When rhombohedral PtN2O2 (R-3m, rhombohedral) (+3% biaxial strain parallel to (0001)) is calculated with HSE06+D3, the unit-cell edge length a is 3.215 Å, the mass density is 5.921 g/cm³, the average nearest-neighbour interatomic distance is 1.668 Å, the minimum first-shell distance around Pt is 2.045 Å, the first-shell Pt bond distance (max.) is 2.045 Å and the out-of-plane strain ε⊥ for the (0001) orientation is -2.138 %.
We ran r2SCAN+D3(BJ) on rhombohedral BiAsSe3 (R3m, rhombohedral) (2 GPa) and found that its unit-cell edge length a is 3.916 Å, its unit cell dimension c is 27.82 Å, its mass density is 7.023 g/cm³, its average nearest-neighbour interatomic distance is 2.742 Å, its minimum first-shell distance around Se is 2.637 Å and its first-shell Se bond distance (max.) is 3.017 Å.
When Föppl-structure dilithium peroxide (+1% biaxial strain parallel to (11-20)) is calculated with DFT-r2SCAN, the unit-cell edge length a is 3.132 Å, the unit cell dimension c is 7.671 Å, the mass density is 2.354 g/cm³, the average nearest-neighbour interatomic distance is 1.786 Å, the minimum first-shell distance around O is 1.530 Å and the first-shell O bond distance (max.) is 1.530 Å. When unstrained LiO (hexagonal, P63/mmc) is measured, the density is 2.36 g/cm³. When unstrained LiO (P63/mmc) is measured, a = 3.164, c = 7.724 Å (diffraction).
We ran DFT-r2SCAN on trigonal rubidium sodium rhodium bromide (Rb2NaRhBr6) (P-3m1, trigonal) and found that its unit-cell edge length a is 7.428 Å, its unit cell dimension c is 6.971 Å, its mass density is 3.870 g/cm³, its average nearest-neighbour interatomic distance is 2.757 Å and its average Br nearest-neighbor distance is 2.515 Å.
When tetragonal potassium magnesium antimonide (KMg4Sb3) (P4/mmm, tetragonal) is calculated with DFT-r2SCAN, the unit-cell edge length a is 4.694 Å, the unit cell dimension c is 11.13 Å, the mass density is 3.397 g/cm³ and the average nearest-neighbour interatomic distance is 2.980 Å.
We ran r2SCAN+rVV10 on h-boron nitride (uniaxially strained by +3.6% along [1-100]) and found that its unit-cell edge length a is 2.566 Å, its unit cell dimension c is 6.454 Å, its mass density is 2.289 g/cm³, its average nearest-neighbour interatomic distance is 1.455 Å, its minimum first-shell distance around B is 1.455 Å and its first-shell B bond distance (max.) is 1.488 Å. Measurements on unstrained BN (hexagonal, P63/mmc) find a = 2.507 Å and a density of 2.25 g/cm³ (theoretical).
When tetragonal tin monocarbide (P42/mnm, tetragonal) (uniaxially strained by -0.5% along [001]) is calculated with DFT-r2SCAN, the unit-cell edge length a is 6.156 Å, the unit cell dimension c is 3.548 Å, the mass density is 6.458 g/cm³, the average nearest-neighbour interatomic distance is 2.154 Å, the minimum first-shell distance around C is 2.154 Å and the first-shell C bond distance (max.) is 2.214 Å.
We ran DFT-r2SCAN on rhombohedral ordered Ga0.5Al0.5P0.75As0.25 (R3m, rhombohedral) and found that its unit-cell edge length a is 3.901 Å, its unit cell dimension c is 38.23 Å, its mass density is 3.572 g/cm³ and its average nearest-neighbour interatomic distance is 2.377 Å.
When tetragonal intermetallic CaMg2Ga4 (I4/mmm, tetragonal) is calculated with DFT-r2SCAN, the unit-cell edge length a is 7.003 Å, the unit cell dimension c is 5.699 Å, the mass density is 4.367 g/cm³ and the average nearest-neighbour interatomic distance is 2.789 Å.
We ran DFT-HSE06 on trigonal francium rubidium silver telluride (FrRbAg2Te2) (P-3m1, trigonal) (4.5 GPa) and found that its unit-cell edge length a is 4.727 Å, its unit cell dimension c is 9.935 Å, its mass density is 6.733 g/cm³, its average nearest-neighbour interatomic distance is 3.049 Å, its minimum first-shell distance around Fr is 3.804 Å and its first-shell Fr bond distance (max.) is 3.812 Å.
When SrSnSSe (Pmm2) is calculated with DFT-PBEsol, the unit-cell edge length a is 4.222 Å, the lattice constant b is 5.946 Å, the unit cell dimension c is 4.352 Å, the mass density is 4.823 g/cm³ and the average nearest-neighbour interatomic distance is 2.861 Å.
When tetragonal scandium gallium nitride (Sc2GaN3) (I4/mmm, tetragonal) (+2% biaxial strain parallel to (001)) is calculated with DFT-HSE06, the unit-cell edge length a is 3.202 Å, the unit cell dimension c is 12.96 Å, the mass density is 5.037 g/cm³, the average nearest-neighbour interatomic distance is 2.105 Å, the minimum first-shell distance around Sc is 2.107 Å and the first-shell Sc bond distance (max.) is 2.272 Å.
We ran DFT-r2SCAN on B7P2As3Sb2 (R3m) (+3.6% biaxial strain in the (11-20) plane) and found that its unit-cell edge length a is 3.519 Å, its unit cell dimension c is 61.11 Å, its mass density is 4.710 g/cm³, its average nearest-neighbour interatomic distance is 2.087 Å, its minimum first-shell distance around Sb is 2.190 Å and its first-shell Sb bond distance (max.) is 2.380 Å.
We ran DFT-r2SCAN on rhombohedral indium gallium aluminum phosphide (In3Ga3AlP7) (R3m, rhombohedral) and found that its unit-cell edge length a is 3.992 Å, its unit cell dimension c is 68.75 Å, its mass density is 4.186 g/cm³ and its average nearest-neighbour interatomic distance is 2.400 Å.
When hexagonal titanium disulphide (P63mc, hexagonal) (+0.8% biaxial strain parallel to (0001)) is calculated with r2SCAN+D3(BJ), the unit-cell edge length a is 3.431 Å, the unit cell dimension c is 11.56 Å, the mass density is 3.154 g/cm³, the average nearest-neighbour interatomic distance is 2.421 Å, the minimum first-shell distance around S is 2.420 Å and the first-shell S bond distance (max.) is 2.424 Å. When unstrained TiS2 (P-3m1) is measured, the density is 3.22 g/cm³ (293 K).
When trigonal gallium aluminum nitride (Ga2AlN3) (P3m1, trigonal) (uniaxially strained by -1.5% along [0001]) is calculated with DFT-r2SCAN, the unit-cell edge length a is 3.162 Å, the unit cell dimension c is 7.611 Å, the mass density is 5.253 g/cm³, the average nearest-neighbour interatomic distance is 1.908 Å, the minimum first-shell distance around Ga is 1.933 Å and the first-shell Ga bond distance (max.) is 1.948 Å.
We ran DFT-HSE06 on monoclinic ordered CuAlSe0.5S1.5 (C2, monoclinic) (uniaxially strained by -1% along [010]) and found that its unit-cell edge length a is 11.93 Å, its lattice constant b is 5.352 Å, its unit cell dimension c is 5.439 Å, its mass density is 3.814 g/cm³, its average nearest-neighbour interatomic distance is 2.295 Å and its minimum first-shell distance around Se is 2.379 Å.
We ran DFT-r2SCAN on tetragonal In2AsN (P4/mmm, tetragonal) (4 GPa) and found that its unit-cell edge length a is 3.677 Å, its unit cell dimension c is 5.166 Å, its mass density is 7.572 g/cm³, its average nearest-neighbour interatomic distance is 2.583 Å, its minimum first-shell distance around In is 2.583 Å and its first-shell In bond distance (max.) is 2.600 Å.
When tetragonal aluminum tin selenide (Al2SnSe) (I-42d, tetragonal) is calculated with DFT-r2SCAN, the unit-cell edge length a is 5.968 Å, the unit cell dimension c is 12.09 Å, the mass density is 3.882 g/cm³, the average nearest-neighbour interatomic distance is 2.580 Å, the minimum first-shell distance around Se is 2.565 Å and the first-shell Se bond distance (max.) is 2.565 Å.
When trigonal VSnAsO6 (P312, trigonal) is calculated with DFT-r2SCAN (remark: not the ground state), the unit-cell edge length a is 4.955 Å, the unit cell dimension c is 4.402 Å, the mass density is 6.041 g/cm³ and the average nearest-neighbour interatomic distance is 1.889 Å.
When C2F4 (P21/c) (at 1 GPa) is calculated with HSE06+D3, the unit-cell edge length a is 4.397 Å, the lattice constant b is 5.969 Å, the unit cell dimension c is 6.170 Å, the mass density is 2.337 g/cm³, the average nearest-neighbour interatomic distance is 1.316 Å and the minimum first-shell distance around F is 1.317 Å.
When tetragonal NaK2OI (P4/mmm, tetragonal) is calculated with DFT-HSE06, the unit-cell edge length a is 5.457 Å, the unit cell dimension c is 4.588 Å, the mass density is 2.966 g/cm³ and the average nearest-neighbour interatomic distance is 2.722 Å.
When orthorhombic sulfuryl dichloride (Fdd2, orthorhombic) is calculated with r2SCAN+D3(BJ), the unit-cell edge length a is 10.09 Å, the mass density is 2.115 g/cm³, the average nearest-neighbour interatomic distance is 1.659 Å, the minimum first-shell distance around Cl is 2.013 Å and the first-shell Cl bond distance (max.) is 2.013 Å.
When SrYGa4 (I-4m2) is calculated with DFT-r2SCAN, the unit-cell edge length a is 4.268 Å, the unit cell dimension c is 15.00 Å, the mass density is 5.536 g/cm³ and the average nearest-neighbour interatomic distance is 2.719 Å.
We ran DFT-r2SCAN on tetragonal ordered CdS0.25Se0.25Te0.5 (P-42m, tetragonal) and found that its unit-cell edge length a is 6.294 Å, its unit cell dimension c is 6.255 Å, its mass density is 5.468 g/cm³ and its average nearest-neighbour interatomic distance is 2.657 Å.
When InGa3Te2Se2 (R3m) (-0.5% biaxial strain in the (0001) plane) is calculated with r2SCAN+D3(BJ), the unit-cell edge length a is 3.955 Å, the unit cell dimension c is 50.25 Å, the mass density is 5.395 g/cm³, the average nearest-neighbour interatomic distance is 2.553 Å, the minimum first-shell distance around Se is 2.519 Å and the first-shell Se bond distance (max.) is 2.522 Å.
We ran DFT-r2SCAN on cubic perovskite MoPbO3 and found that its unit-cell edge length a is 3.995 Å, its mass density is 9.148 g/cm³, its average nearest-neighbour interatomic distance is 2.163 Å and its average distance between Pb and its 12 nearest neighbours is 2.825 Å. Experiment gives it a = 3.999 Å (neutron powder diffraction at room temperature).
We ran DFT-r2SCAN on orthorhombic Ga3InNP2As (Pmm2, orthorhombic) (-1.5% biaxial strain parallel to (001)) and found that its unit-cell edge length a is 3.772 Å, its lattice constant b is 7.478 Å, its unit cell dimension c is 5.441 Å, its mass density is 5.138 g/cm³, its average nearest-neighbour interatomic distance is 2.182 Å and its minimum first-shell distance around Ga is 1.969 Å.
When MoAg (Amm2) is calculated with DFT-r2SCAN, the unit-cell edge length a is 4.101 Å, the lattice constant b is 7.842 Å, the unit cell dimension c is 8.279 Å, the mass density is 10.17 g/cm³ and the average nearest-neighbour interatomic distance is 2.659 Å.
We ran DFT-r2SCAN on orthorhombic strontium magnesium titanium oxide (SrMg2Ti2O7) (Imm2, orthorhombic) (uniaxially strained by -1% along [100]) and found that its unit-cell edge length a is 3.920 Å, its lattice constant b is 16.56 Å, its unit cell dimension c is 4.092 Å, its mass density is 4.300 g/cm³, its average nearest-neighbour interatomic distance is 1.974 Å and its minimum first-shell distance around Mg is 1.986 Å.
When D022 Pd3Nb (I4/mmm, tetragonal) is calculated with DFT-r2SCAN, the unit-cell edge length a is 3.901 Å, the unit cell dimension c is 8.027 Å, the mass density is 11.21 g/cm³, the average nearest-neighbour interatomic distance is 2.758 Å, the minimum first-shell distance around Pd is 2.758 Å and the first-shell Pd bond distance (max.) is 2.798 Å. In experiments on it, a = 3.87, c = 7.96 Å (diffraction).
We ran DFT-r2SCAN on monoclinic intermetallic ScMo5 (C2/m, monoclinic) (-0.75% biaxial strain parallel to (001)) and found that its unit-cell edge length a is 10.08 Å, its lattice constant b is 3.154 Å, its unit cell dimension c is 6.389 Å, its mass density is 9.026 g/cm³, its average nearest-neighbour interatomic distance is 2.701 Å and its minimum first-shell distance around Mo is 2.636 Å.